Simulation summary

Ag4S3O3 (space group P1), at 2.5 GPa
functional: DFT-r2SCAN
remark: without LO-TO splitting
top optical phonon: 529 cm-1

Ca2MnNi2 (space group C2/m)
functional: DFT (LDA)
density of states within about 0.4 eV of the Fermi level: 0.803 states/eV per atom
largest spin moment on one atom: 3.215 μB

Mo2AlInO8 (space group P-3m1), +1% biaxial strain parallel to (0001), zero out-of-plane strain
functional: DFT-r2SCAN
mean distance to the nearest neighbour: 1.869 Å
shortest distance from O to its first shell of neighbours: 1.720 Å
longest distance from O to its first shell of neighbours: 1.900 Å

Mg2ZnCdTe4 (space group Pm), -1.2% biaxial strain in the (001) plane
functional: AM05
volume: 32.9 Å³/atom

NiCoZr2 (space group P21/m), at 4 GPa
functional: DFT-r2SCAN
longest distance from Zr to its first shell of neighbours: 2.776 Å
change in volume: -2.521 %

body-centered cubic tantalum, -1.2% uniaxial deformation along [111]
functional: spline MEAM (force field)
volume: 18.3 Å³/atom
measured: unstrained Ta (Im-3m): volume = 18.01 Å³/atom (diffraction)

Al2LiKSi2 (space group P4mm)
functional: DFT-r2SCAN
remark: doubtful
mean distance from the Li site to its 8 nearest neighbours: 2.907 Å

MgCa3O4 (space group Cmmm), -1.6% uniaxial deformation along [001]
functional: DFT-PBEsol
remark: without LO-TO splitting
top optical phonon: 527 cm-1

Hf2N2S (space group Immm)
functional: PET-MAD-S 1.6 (machine-learned potential)
mean lattice thermal conductivity at 300 K: 16.33 W/(m K)
mean lattice thermal conductivity at 300 K with a single isotope of each element: 16.50 W/(m K)

Sn3Si2Ge (space group Imm2), biaxial ε_∥ = -0.5%, (001) plane
functional: DFT-HSE06
calculated band gap: 0.75 eV

InZnAgSeS2 (space group P1)
functional: DFT-r2SCAN
density: 5.007 g/cm³
mean distance to the nearest neighbour: 2.414 Å
lattice constant a: 7.052 Å
lattice constant b: 7.073 Å
lattice constant c: 7.080 Å
mean distance from S to its 4 nearest neighbours: 2.456 Å

Ba2SrMg2Bi4 (space group C2/m)
functional: DFT-PBEsol
shear modulus (Hill average): 16.91 GPa
Young's modulus (Hill average): 42.76 GPa
Poisson's ratio (Hill average): 0.265
longitudinal speed of sound in a polycrystal: 2.810 km/s
transverse speed of sound in a polycrystal: 1.590 km/s
elastic Debye temperature: 161.9 K

Pt3Mo (space group R-3m)
functional: DFT-r2SCAN
density: 18.50 g/cm³
mean distance to the nearest neighbour: 2.739 Å
lattice constant a: 2.771 Å
lattice constant c: 27.58 Å
mean distance from the Pt site to its 12 nearest neighbours: 2.798 Å

SrCd2Ge2 (space group I4/mmm)
functional: MS-B86bl
remark: doubtful: it includes the strain energy of another functional's geometry
energy of formation: -0.32 eV/atom

GaCa2Si (space group Amm2)
functional: DFT-HSE06
calculated band gap: 0.00 eV

CuAl2-type CuIn2, strained +1.5% in shear between [001] and [100]
functional: DFT-PBEsol
remark: without LO-TO splitting
top optical phonon: 172 cm-1